[HSE] Pb₃SnS₄ (lead tin sulfide) (C2/c): volume = 26.1 Å³/atom
[SevenNet-l3i5 (machine-learned potential)] LaCoSb (I41md) (remark: doubtful: it relaxed to a cell whose proportions differ from the given one's by over 8%; without LO-TO splitting): highest zone-center phonon frequency = 210 cm-1
[PET-OMat-S (machine-learned potential)] NbZr₃CN₃ (Amm2): shear modulus (Hill average) = 142.3 GPa, Young's modulus (Hill average) = 356.6 GPa, Poisson's ratio (Hill average) = 0.253, longitudinal speed of sound in a polycrystal = 7.709 km/s, transverse speed of sound in a polycrystal = 4.432 km/s, elastic Debye temperature = 639.2 K
[vdW-DF-cx] HfNbS3Te (P3m1), +1.5% uniaxial strain along [1-100]: density of states within about 0.2 eV of the Fermi level = 0.550 states/eV per atom
[vdW-DF3-opt1] Ti3Rh6SnGe2 (Immm): density of states within about 0.4 eV of the Fermi level = 0.555 states/eV per atom
[GGA-PBEsol] beta-MoB, uniaxially strained by +1.6% along [010], zero transverse strain: energy relative to the unstrained cell = 4.000 meV/atom, uniaxial stress, positive in tension = 8.091 GPa
[LDA] Mg₂SSe (P3m1) (remark: doubtful: it includes the strain energy of another functional's geometry): formation energy = -1.37 eV/atom
[CAM-B3LYP] SnMg₅S₄Te₂ (P3m1), using the Mg₅ZnS₄Te₂ cell parameters: theoretical band gap = 4.27 eV
[DD-r2SCANH] CdAl₂O₄ (cadmium aluminum oxide) (P-42m): theoretical smallest direct gap = 5.696 eV
[PET-OMAD-S (machine-learned potential)] La4Y3AlO12 (P-1), -1.2% biaxial strain in the (100) plane: energy relative to the unstrained cell = 2.560 meV/atom, mean in-plane stress, positive in tension = -2.452 GPa
[r²SCAN] Hf-Fe-Rh compound Hf₃FeRh₂ (P4/mmm) (remark: doubtful): volume = 16.9 Å³/atom
[HSE] AuLi2 (Immm): density of states within about 0.2 eV of the Fermi level = 0.221 states/eV per atom, mean Fermi velocity = 9.666 10⁵ m/s
[N12] CsCl-type FeSi, uniaxially strained by -1.5% along [001], zero transverse strain (remark: doubtful): mean Fermi velocity = 1.760 10⁵ m/s
[GGA-PBEsol] B2 CaTe: volume = 28.9 Å³/atom; vs experiment: CaTe (Fm-3m): volume = 31.93 Å³/atom (diffraction)
[LDA+U] UCs₂O₂Cl₄ (C2/m): volume = 26.4 Å³/atom; vs experiment: volume = 29.24 Å³/atom (diffraction)
[HSE06+D3] C₇H₇NO₂Te₄ (P2₁/c): theoretical band gap = 1.24 eV